DFT results

| Compound | Space group | System | Functional | Remark | Volume [Å³/atom] | measured |
|---|---|---|---|---|---|---|
| HgGaI4 | No. 2 | - | rVV10 | - | 38.6 | - |
| YLuPSbO8 | No. 119 | - | r²SCAN | - | 13.1 | - |
| MgV2Cl6 | No. 12 | - | PET-OMat-S+D3(BJ) (machine-learned potential) | not the ground state | 21.2 | - |
| Ta3Nb3As3SbP2 | No. 5 | - | r²SCAN | - | 17.6 | - |
| zinc-blende SiGe | - | - | r²SCANh | - | 21.2 | - |
| Hf3TaS6Se2 | No. 12 | - | rVV10 | - | 22.7 | - |
| BaZn2AgSi | I4mm | - | r²SCAN+SOC | - | 21.7 | - |
| MgTlInZnF6 | No. 216 | - | r²SCAN | - | 13.8 | - |
| W2IrNi | Pmm2 | -1.5% uniaxial strain along [100] | HSE12s | - | 13.8 | - |
| O | No. 63 | - | rVV10 | - | 11.5 | - |
| SrMgZn2 | Amm2 | - | WC | - | 23.5 | - |
| MgZn2Te3 | No. 20 | - | GGA-PBEsol | - | 29.7 | - |
| ZrSi2 | P6/mmm | - | r²SCAN | - | 16.6 | ZrSi2 (Cmcm): volume = 16.71 Å³/atom (diffraction) |
| WTiMoS6 | No. 156 | - | rVV10 | - | 18.8 | - |
| Pb4SSeTe2 | No. 25 | - | r²SCAN+SOC | - | 31.7 | - |
| Fe5Ga | No. 12 | - | HSE | - | 12.7 | - |